DFT results

Q: What does PBEsol+D3(BJ) give for coesite (SiO2) (C2/c) (-1% biaxial strain in the (010) plane)?
A: The calculated band gap is 5.9 eV.
In the lab, unstrained SiO2 (quartz, P3121) shows a band gap of 9.0 eV (approximate).

Q: What does HSE06 give for orthorhombic TiO2 (Pna21, orthorhombic) (on the lattice of GeO2) (remark: without LO-TO splitting)?
A: The highest optical phonon frequency at Γ is 959 1/cm.
When unstrained TiO2 (rutile, P42/mnm) is measured, the highest zone-centre phonon is 826 cm⁻¹ (Raman).

Task: estimate the PET-OMAD-S (machine-learned potential) result for rhombohedral RbAsTe2 (R3m, rhombohedral).
Answer: K0 29 GPa

Task: estimate the WC result for orthorhombic TiTaPtAl3 (Amm2, orthorhombic).
Answer: average volume per atom 16 Å³/atom

Q: What does r²SCAN give for MgTi2Sn (P4/mmm)?
A: The heat of formation is -0.2 eV atom⁻¹.

Q: What does r²SCAN give for V5Pt (Cmmm)?
A: The average volume per atom is 13 Å³/atom.

Task: estimate the r2SCAN+rVV10 result for Zn4SSe3 (Cm).
Answer: calculated band gap 1.9 eV

Task: estimate the r2SCAN+D3(BJ) result for Sb4S3SeTe2 (R3m).
Answer: a-axis length 4.041 Å, unit cell dimension c 57.80 Å, ρ 5.590 g/cm3, average nearest-neighbor distance 2.823 Å, minimum first-shell coordination distance d_min of Sb 2.680 Å and maximum distance from Sb to its first-shell neighbors 3.136 Å

Q: What does PBEsol+SOC give for orthorhombic TaAu3 (Pmmn, orthorhombic)?
A: The electronic density of states near the Fermi level (within about 0.2 eV) is 0.331 states/eV per atom.

Q: What does PET-OMAD-S (machine-learned potential) give for orthorhombic SrInZn2Ga (Imm2, orthorhombic)?
A: The heat of formation is -0.3 eV atom⁻¹.

Q: What does SCAN+rVV10 give for LaY3O4F4 (I4mm)?
A: The electron band mass is 1.49 mₑ.

Task: estimate the r²SCAN result for monoclinic Sc3In3AlGaN8 (P2/m, monoclinic) (remark: doubtful).
Answer: reciprocal of the direction-averaged inverse hole effective mass 0.535 mₑ